Simulation summary

VPd9Sn2 (P4/mmm), In substituting for Sn, 1 in 4 by PBEsol (remark: doubtful) -> total spin magnetic moment of the cell 1.162 Bohr magnetons
potassium silver selenide (KAgSe) (P4/nmm) by r2SCAN -> lattice parameter along the a axis 4.508 Å, unit-cell edge length c 7.692 Å [observed: a = 4.52, c = 7.59 Å]
Ir-Zn compound Ir$_{7}$Zn (Fm$\bar{3}$m), neutral zinc-on-iridium antisite (next to 12 Ir), calculated in a cell of 32 atoms by SCAN+rVV10 -> average DOS within approximately ±0.4 eV of the Fermi level 0.743 states/eV per atom
Hf-Nb-Pd compound Hf$_{2}$NbPd$_{9}$ (P4/mmm) by OFR2 -> average DOS within approximately ±0.4 eV of the Fermi level 0.760 states/eV per atom
FrAgSnCl$_{4}$F$_{2}$ (C2) by HISS (remark: doubtful: the cell and its end members may not have kept one structure) -> energy relative to the composition-weighted average of FrAgSnF$_{6}$ and FrAgSnCl$_{6}$ in their P312 forms -15.31 meV atom⁻¹
Pt-Cu-Ga compound Pt$_{2}$CuGa (I4/mmm) by r2SCAN -> volume 13.9 A^3/atom
Cd$_{3}$Se$_{2}$Te (I$\bar{4}$m2) by r2SCAN -> volume 30.9 A^3/atom
ordered Sc$_{2}$S$_{0.5}$Se$_{2.5}$ (C2/m), phosphorus on the selenium site (site 1 of 3), 1-in-15 replacement by LDA (remark: doubtful: it includes the strain energy of another functional's geometry) -> substitution energy E$_{sub}$ 1.68 eV
Fr$_{3}$TeSe (P3), neutral vacant francium site (site 2 of 2), 30-atom supercell, elemental reference states by r2SCAN -> formation enthalpy 2.60 eV
PbCd3Se2Te2 (Amm2), (010) surface, 15.1 Å film by SCAN -> electron affinity 3.76 eV
GaAlBAs$_{3}$ (100) (Imm2), film thickness 9.4 Å by vdW-DF3-opt2 (remark: doubtful: it includes the strain energy of another functional's geometry) -> γ$_{surf}$ 0.83 J m-2
iridium nickel boride (IrNi$_{3}$B$_{2}$) (C2/m) by r2SCAN -> E$_{f}$ -0.23 eV per atom
Ru-Fe-Ga compound Ru$_{4}$FeGa$_{5}$ (P4/mmm) by MACE-MPA-0 (machine-learned potential) -> volume 13.9 A^3/atom
Ir-Co-Ni compound IrCo$_{2}$Ni (P$\bar{6}$m2), (11$\bar{2}$0) facet, film thickness 3.9 Å by r2SCAN+rVV10 -> E$_{vac}$ − E$_{F}$ 4.65 eV
1:2 ordered perovskite Ba$_{3}$CaTa$_{2}$O$_{9}$, tungsten on the tantalum site, 1-in-6 replacement by r2SCAN -> computed largest eigenvalue gap in the neighborhood of the Fermi level 2.965 eV, computed energy separation between the highest filled and lowest empty states 0.422 eV
Ba2LaTaO6 (C2/m), As substituting for O (4-fold site), 1 in 24 by r2SCAN -> computed largest eigenvalue gap in the neighborhood of the Fermi level 1.183 eV, computed energy separation between the highest filled and lowest empty states 1.183 eV
Ti$_{6}$SiC$_{2}$ (P$\bar{6}$) by r2SCAN -> calculated density 4.867 g cm⁻³, average nearest-neighbour interatomic distance 2.346 Å, lattice parameter along the a axis 6.479 Å, unit-cell edge length c 3.184 Å, mean bond length at the Si site for 9-fold coordination 2.622 Å, mean bond length at the C site for 9-fold coordination 2.399 Å
6H-ZnS (P63mc), Re substituting for Zn (site 1 of 3), 1 in 18 by PBEsol+SOC -> total spin magnetic moment of the cell 1.012 Bohr magnetons, maximum atom-resolved spin moment 0.551 Bohr magnetons, largest absolute orbital contribution to an atom's magnetic moment 0.073 Bohr magnetons
SrCa5Sn10 (Amm2) by PBEsol -> volume 27.7 A^3/atom
Fe2AlGe (P4/mmm) by HISS -> average DOS within approximately ±0.4 eV of the Fermi level 0.237 states/eV per atom, degree of spin polarisation around E$_{F}$ -33.08 %, maximum atom-resolved spin moment 0.675 Bohr magnetons
zirconium titanium tin silicide (ZrTi$_{6}$Sn$_{3}$Si) (R3m) by OFR2 -> average DOS within approximately ±0.4 eV of the Fermi level 0.911 states/eV per atom, energy relative to the composition-weighted average of ZrTi$_{6}$Sn$_{4}$ and ZrTi$_{6}$Si$_{4}$ in their R$\bar{3}$m forms -14.00 meV atom⁻¹
Pb$_{6}$Te$_{3}$SeS$_{2}$ (Pmmm) by PET-OMat-S (machine-learned potential) -> E$_{f}$ -0.45 eV per atom
magnesium yttrium aluminum germanide (MgYAlGe$_{2}$) (P3m1), (11$\bar{2}$0) facet, film thickness 4.2 Å by HSE06 -> computed direct band gap 1.229 eV
SiBiTe$_{3}$, neutral tellurium-on-bismuth antisite in a sheet, 30-atom supercell, elemental reference states by HSE06 (remark: doubtful: it includes the strain energy of another functional's geometry) -> formation enthalpy 1.99 eV
ordered Ga$_{0.2}$Al$_{0.8}$N (Cm), neutral vacant nitrogen site (site 5 of 5), calculated in a cell of 50 atoms by r2SCAN -> mean radial shift ⟨Δr⟩ of the defect's first neighbours (negative if inward) -0.010 Å, maximum host-atom displacement 0.094 Å
chalcopyrite CdSnP$_{2}$, cobalt on the cadmium site, 1-in-8 replacement by HSE06 -> lattice parameter along the a axis 5.894 Å, unit-cell edge length c 11.54 Å, average distance from the dopant site to its 4 nearest neighbors 2.410 Å, volumetric strain based on volume per atom -1.685 %
GaAl$_{2}$PSb$_{2}$ (Cm), neutral native antimony interstitial, 30-atom supercell, elemental reference states by r2SCAN (remark: doubtful) -> formation enthalpy 3.16 eV
zirconium copper arsenide (Zr$_{2}$CuAs$_{4}$) (P$\bar{4}$m2), tin on the arsenic site (site 1 of 3), 1-in-16 replacement by r2SCAN -> lattice parameter along the a axis 3.780 Å, unit-cell edge length c 9.182 Å, average distance from the dopant site to its 8 nearest neighbors 2.821 Å, volumetric strain based on volume per atom 1.164 %
Ru-Rh-Pt compound Ru$_{4}$RhPt$_{3}$ (P4mm), (110) facet, film thickness 9.5 Å by PBEsol -> average DOS within approximately ±0.2 eV of the Fermi level 1.286 states/eV per atom
strontium nickel germanide (SrNiGe$_{3}$) (I4mm) by PBEsol+DMFT -> largest long-lived d-shell local moment in the paramagnetic state 0.032 Bohr magnetons, maximum equal-time d-shell moment 0.968 Bohr magnetons
GaBP$_{2}$ (P3m1) by PET-OMat-S+D3(BJ) (machine-learned potential) -> Hill-averaged shear modulus G$_{H}$ 71.02 GPa, E$_{Hill}$ 175.4 GPa, elastic tensor component C$_{11}$ 196.5 GPa, elastic tensor component C$_{12}$ 51.52 GPa, elastic tensor component C$_{13}$ 53.51 GPa, elastic tensor component C$_{33}$ 301.2 GPa
Sr-Co-Ga compound SrCo$_{2}$Ga$_{3}$ (Cmcm), nickel on the cobalt site, 1-in-8 replacement by HSE06 -> average DOS within approximately ±0.4 eV of the Fermi level 0.410 states/eV per atom